| formula | space group | case | method | result | measured |
|---|---|---|---|---|---|
| ZrCO<sub>4</sub> | I4<sub>1</sub>/amd | - | LDA | elastic constant C13 173.2 GPa; elastic constant C33 612.3 GPa; elastic constant C44 134.2 GPa; Poisson's ratio (Hill average) 0.284; longitudinal speed of sound in a polycrystal 8.856 km/s; transverse speed of sound in a polycrystal 4.864 km/s | - |
| ZrNbSi2 | R-3m | - | r²SCAN | elastic constant C13 112.1 GPa; elastic constant C33 178.7 GPa; elastic constant C44 99.64 GPa; Drude plasma energy (mean over directions) 3.792 eV; Drude plasma energy (in the basal plane) 4.008 eV; Drude plasma energy (along c) 3.320 eV | - |
| Al<sub>2</sub>PAs | P-4m2 | (001)-plane biaxial strain: -1% | PBEsol | elastic constant C13 62.15 GPa; elastic constant C33 126.1 GPa; elastic constant C44 54.91 GPa; energy relative to the unstrained cell 1.641 meV/atom; mean in-plane stress, positive in tension -1.214 GPa; Poisson's ratio (Hill average) 0.280 | - |
| PbTiO3 | P4mm | at 12 GPa | PBEsol | elastic constant C13 146.7 GPa; elastic constant C33 268.0 GPa; elastic constant C44 75.04 GPa; Poisson's ratio (Hill average) 0.314; longitudinal speed of sound in a polycrystal 6.142 km/s; transverse speed of sound in a polycrystal 3.198 km/s | PbTiO3 (perovskite, P4mm) at ambient pressure: Poisson's ratio = 0.2 (ceramic, approximate); PbTiO3 (tetragonal, P4mm) at ambient pressure: C13 = 70 GPa, C33 = 66 GPa, C44 = 69 GPa |
| wurtzite AlAs | P6<sub>3</sub>mc | - | PBEsol | elastic constant C13 36.43 GPa; elastic constant C33 146.8 GPa; elastic constant C44 30.99 GPa; Poisson's ratio (Hill average) 0.276; Vickers hardness (empirical estimate) 5.736 GPa; longitudinal speed of sound in a polycrystal 5.770 km/s | AlAs (F-43m): Poisson's ratio = 0.27, longitudinal speed of sound = 5.7 km/s (approximate, derived from GaAs/AlAs superlattice line frequencies with elastic model, along growth axis, Raman folded acoustic phonons); AlAs (zincblende, F-43m): Vickers hardness = 5 GPa |
| NiCuSn | I4mm | - | PBEsol | elastic constant C13 115.7 GPa; elastic constant C33 238.0 GPa; elastic constant C44 49.08 GPa; Drude plasma energy (mean over directions) 6.415 eV; Drude plasma energy (in the basal plane) 6.428 eV; Drude plasma energy (along c) 6.391 eV | - |
| MoSiC2 | P-4m2 | - | PBEsol | elastic constant C13 178.5 GPa; elastic constant C33 355.3 GPa; elastic constant C44 63.39 GPa; Drude plasma energy (mean over directions) 5.431 eV; Drude plasma energy (in the basal plane) 5.673 eV; Drude plasma energy (along c) 4.911 eV | - |
| MgGeO<sub>3</sub> ilmenite | - | under 8 GPa | PBEsol | elastic constant C13 117.8 GPa; elastic constant C33 329.0 GPa; elastic constant C44 101.3 GPa; Poisson's ratio (Hill average) 0.280; longitudinal speed of sound in a polycrystal 8.386 km/s; transverse speed of sound in a polycrystal 4.639 km/s | MgGeO3 (ilmenite structure, R-3) at ambient pressure: longitudinal speed of sound = 7.97 km/s (polycrystal), transverse speed of sound = 4.21 km/s (polycrystal) |
| TiSiC<sub>2</sub> | R3m | - | PBEsol | elastic constant C13 102.0 GPa; elastic constant C33 372.6 GPa; elastic constant C44 23.51 GPa; Poisson's ratio (Hill average) 0.348 | - |
| KO3Br | R3m | - | PBEsol | elastic constant C13 13.37 GPa; elastic constant C33 23.68 GPa; elastic constant C44 16.39 GPa; Poisson's ratio (Hill average) 0.221; longitudinal speed of sound in a polycrystal 3.498 km/s; transverse speed of sound in a polycrystal 2.094 km/s | - |
| VWCN | P3m1 | - | PBEsol | elastic constant C13 149.9 GPa; elastic constant C33 907.8 GPa; elastic constant C44 272.2 GPa; Drude plasma energy (mean over directions) 2.154 eV; Drude plasma energy (in the basal plane) 2.218 eV; Drude plasma energy (along c) 2.018 eV | - |
| TaRhAl<sub>2</sub> | P4/mmm | - | r²SCAN | elastic constant C13 140.4 GPa; elastic constant C33 240.8 GPa; elastic constant C44 118.7 GPa; Poisson's ratio (Hill average) 0.311; longitudinal speed of sound in a polycrystal 5.587 km/s; transverse speed of sound in a polycrystal 2.927 km/s | - |
| KTiS<sub>2</sub> | P-3m1 | - | PBEsol | elastic constant C13 35.15 GPa; elastic constant C33 139.2 GPa; elastic constant C44 36.40 GPa; Drude plasma energy (mean over directions) 3.074 eV; Drude plasma energy (in the basal plane) 3.697 eV; Drude plasma energy (along c) 1.004 eV | - |
| zircon-type ZrSiO<sub>4</sub> | - | - | PBEsol | elastic constant C13 149.6 GPa; elastic constant C33 465.4 GPa; elastic constant C44 103.8 GPa; Poisson's ratio (Hill average) 0.301; longitudinal speed of sound in a polycrystal 8.760 km/s; transverse speed of sound in a polycrystal 4.678 km/s | C13 = 149.5 GPa (zircon, single crystal, nonmetamict), C33 = 489.6 GPa (zircon), C44 = 113.6 GPa (zircon, single crystal, set iii of three), Poisson's ratio = 0.25 (zircon, 298 K), longitudinal speed of sound = 8.935 km/s (zircon, single crystal, 298 K, Hill average from single-crystal elastic constants, ultrasonic pulse), transverse speed of sound = 4.828 km/s (zircon, single crystal, 298 K, Hill average from single-crystal elastic constants, ultrasonic pulse) |
| ScSe | P6<sub>3</sub>/mmc | - | PBEsol | elastic constant C13 73.93 GPa; elastic constant C33 160.3 GPa; elastic constant C44 81.18 GPa; Drude plasma energy (mean over directions) 3.680 eV; Drude plasma energy (in the basal plane) 3.385 eV; Drude plasma energy (along c) 4.209 eV | - |
| InBN<sub>2</sub> | P-4m2 | - | PBEsol | elastic constant C13 155.1 GPa; elastic constant C33 428.0 GPa; elastic constant C44 118.6 GPa; Poisson's ratio (Hill average) 0.279; longitudinal speed of sound in a polycrystal 7.590 km/s; transverse speed of sound in a polycrystal 4.202 km/s | - |
| GaAl2BN4 | I-42m | - | PBEsol | elastic constant C13 171.2 GPa; elastic constant C33 344.7 GPa; elastic constant C44 201.9 GPa; Poisson's ratio (Hill average) 0.238; Vickers hardness (empirical estimate) 22.14 GPa; longitudinal speed of sound in a polycrystal 10.04 km/s | - |
| RuIr | P-6m2 | - | PBEsol | elastic constant C13 218.7 GPa; elastic constant C33 702.1 GPa; elastic constant C44 127.8 GPa; Poisson's ratio (Hill average) 0.291; longitudinal speed of sound in a polycrystal 5.873 km/s; transverse speed of sound in a polycrystal 3.186 km/s | - |
| wurtzite AlN | - | (0001)-plane biaxial strain: +4.5% | PBEsol | elastic constant C13 97.98 GPa; elastic constant C33 215.9 GPa; elastic constant C44 125.5 GPa; energy relative to the unstrained cell 52.87 meV/atom; mean in-plane stress, positive in tension 16.62 GPa; Poisson's ratio (Hill average) 0.215 | unstrained AlN (P63mc): C13 = 98.9 GPa (single crystal, 300 K), C44 = 125 GPa; unstrained AlN (wurtzite, P63mc): C33 = 387.6 GPa, Poisson's ratio = 0.239 |
| InScN<sub>2</sub> | P-4m2 | - | PBEsol | elastic constant C13 122.8 GPa; elastic constant C33 166.1 GPa; elastic constant C44 60.84 GPa; Poisson's ratio (Hill average) 0.359; longitudinal speed of sound in a polycrystal 6.154 km/s; transverse speed of sound in a polycrystal 2.888 km/s | - |
| anatase TiO2 | I41/amd | at 7.5 GPa | PBEsol | elastic constant C13 165.8 GPa; elastic constant C33 199.7 GPa; elastic constant C44 41.54 GPa; Poisson's ratio (Hill average) 0.371; longitudinal speed of sound in a polycrystal 8.476 km/s; transverse speed of sound in a polycrystal 3.842 km/s | TiO2 (P42/mnm) at ambient pressure: Poisson's ratio = 0.28 (296 K, purity 99.6%, sample density 4.01 g/cm3); TiO2 (rutile, P42/mnm) at ambient pressure: longitudinal speed of sound = 9.21 km/s (isotropic polycrystalline average), transverse speed of sound = 5.4 km/s (single crystal) |
| BAl<sub>2</sub>P<sub>2</sub>As | P3m1 | - | PBEsol | elastic constant C13 50.34 GPa; elastic constant C33 217.5 GPa; elastic constant C44 45.81 GPa; Poisson's ratio (Hill average) 0.257; Vickers hardness (empirical estimate) 8.261 GPa; longitudinal speed of sound in a polycrystal 7.393 km/s | - |
| SrAlGeH | P3m1 | -1% biaxial strain in the (0001) plane | PBEsol | elastic constant C13 24.88 GPa; elastic constant C33 63.78 GPa; elastic constant C44 44.02 GPa; energy relative to the unstrained cell 1.988 meV/atom; mean in-plane stress, positive in tension -1.719 GPa; Poisson's ratio (Hill average) 0.193 | - |
| ZrTaN<sub>2</sub> | P-6m2 | - | r²SCAN | elastic constant C13 160.6 GPa; elastic constant C33 592.5 GPa; elastic constant C44 140.8 GPa; Drude plasma energy (mean over directions) 4.414 eV; Drude plasma energy (in the basal plane) 3.588 eV; Drude plasma energy (along c) 5.719 eV | - |